{"formula": "L12 NbRh3", "case": "at 7.5 GPa", "xc": "PET-OMat-S (machine-learned potential)", "polycrystalline shear modulus in the Voigt-Reuss-Hill approximation [GPa]": 151.8, "Hill Young's modulus EH [GPa]": 384.7, "elastic constant C11 [GPa]": 416.9, "elastic constant C12 [GPa]": 205.0, "elastic constant C44 [GPa]": 193.1, "polycrystalline Poisson's ratio ν (Hill average)": 0.267}
{"formula": "DyCoSn", "sg": "Pnma, no. 62", "xc": "PBE", "E_f [eV atom⁻¹]": -0.49}
{"formula": "ZnO", "sg": "F-43m", "case": "-4.5% biaxial strain in the (110) plane, other dimensions held", "xc": "PBEsol", "total energy per atom referenced to zero strain [meV atom⁻¹]": 53.84, "avg. in-plane stress (+ = tension) [GPa]": -17.13}
{"formula": "VNiCd", "sg": "Amm2, no. 38", "xc": "PBE", "magnetic moment per atom [μB per atom]": 0.00}
{"formula": "MnFeAuAl", "sg": "F-43m", "xc": "SCAN", "magnetic moment per atom [μB per atom]": 1.24}
{"formula": "ordered WS0.5Se1.5", "sg": "Pmn21, no. 31", "xc": "r2SCAN+D3(BJ)", "lattice parameter a [Å]": 3.266, "cell parameter along the b axis [Å]": 12.96, "lattice constant c [Å]": 5.650, "theoretical density [g/cm3]": 8.841, "average nearest-neighbor distance [Å]": 2.487}
{"formula": "Ba2HfZrO6", "sg": "P4/mmm, no. 123", "xc": "PBEsol", "V/N [Å³/atom]": 14.5}
{"formula": "ScInCd2Al2O8", "sg": "Pm, no. 6", "case": "at 3 GPa", "xc": "PBE", "V/N [Å³/atom]": 12.2}
{"formula": "KCdSb", "sg": "P4/nmm, no. 129", "xc": "PET-MAD-S 1.6 (machine-learned potential)", "remark": "without LO-TO splitting", "top zone-centre optical mode [cm⁻¹]": 143}
{"formula": "Ta3W2C5", "sg": "R-3m", "case": "at 2 GPa", "xc": "PBEsol", "remark": "doubtful", "average DOS within approximately ±0.2 eV of the Fermi level [states/eV per atom]": 0.324}
{"formula": "Na3MnCPO7", "sg": "P21/m", "case": "-0.8% uniaxial strain along [010]", "xc": "PBEsol", "magnetic moment per atom [μB per atom]": 0.38}
{"formula": "NiMnSb", "sg": "I-4m2, no. 119", "case": "on the lattice of CuMnSb", "experiment": "unstrained NiMnSb (cubic, F-43m): saturation moment per atom 1.31 μB", "xc": "vdW-DF-cx", "magnetic moment per atom [μB per atom]": 0.00}
{"formula": "Ti2NbVSi8", "sg": "C222, no. 21", "case": "+2.25% shear strain between [010] and [100]", "xc": "PBEsol", "theoretical energy band gap [eV]": 0.00}
{"formula": "LiFe6Ge3Si", "sg": "R3m, no. 160", "case": "-3.6% uniaxial strain along [0001]", "xc": "PBE", "magnetic moment per atom [μB per atom]": 0.83}
{"formula": "cadmium(II) sulfide (CdS)", "sg": "P63mc, no. 186", "experiment": "CdS (F-43m): volume 24.81 Å³/atom (diffraction)", "xc": "PBE", "V/N [Å³/atom]": 26.2}
{"formula": "ZnSn3O4", "sg": "P4mm, no. 99", "case": "at 1 GPa", "xc": "rev-vdW-DF2", "lattice parameter a [Å]": 3.859, "lattice constant c [Å]": 9.113, "theoretical density [g/cm3]": 5.941, "average nearest-neighbor distance [Å]": 2.153, "distance from oxygen to the closest atom in its first coordination shell [Å]": 2.003, "first-shell O bond distance (max.) [Å]": 2.261}
{"formula": "AlCu", "sg": "R-3m", "case": "+1.2% uniaxial strain along [0001]", "xc": "PET-OMat-S (machine-learned potential)", "total energy per atom referenced to zero strain [meV atom⁻¹]": 1.556, "uniaxial tensile stress (negative in compression) [GPa]": 2.898}
{"formula": "γ-Si3N4", "sg": "Fd-3m", "case": "+1.2% biaxial strain in the (001) plane", "experiment": "unstrained Si3N4 (Fd-3m): band gap 4.85 eV (powder, soft X-ray emission and absorption)", "xc": "GFN1-xTB (tight binding)", "theoretical direct gap Eg,dir [eV]": 4.325}
{"formula": "Mg2ScNbO6", "sg": "P4/mmm", "xc": "SevenNet-0 (machine-learned potential)", "V/N [Å³/atom]": 12.8}
{"formula": "MgAl2SiO6", "sg": "P-6m2, no. 187", "xc": "PBE", "remark": "doubtful: the cell is unstable against strain in DFT", "elastic constant C11 [GPa]": 135.5, "elastic constant C12 [GPa]": 371.0, "elastic constant C13 [GPa]": 78.72, "elastic constant C33 [GPa]": 120.5, "elastic constant C44 [GPa]": 61.80}
{"formula": "AlBN2", "sg": "Cm, no. 8", "case": "+1% biaxial strain in the (001) plane", "xc": "PBE", "V/N [Å³/atom]": 9.0}
{"formula": "ordered Hf0.25Zr0.75O2", "sg": "Amm2, no. 38", "xc": "WC", "theoretical direct gap Eg,dir [eV]": 4.190}
{"formula": "HfW3S4O4", "sg": "Cmmm, no. 65", "xc": "PBE", "V/N [Å³/atom]": 15.2}
{"formula": "ordered Ge0.5Si0.5O2", "sg": "F-43m, no. 216", "xc": "PBEsol", "V/N [Å³/atom]": 18.8}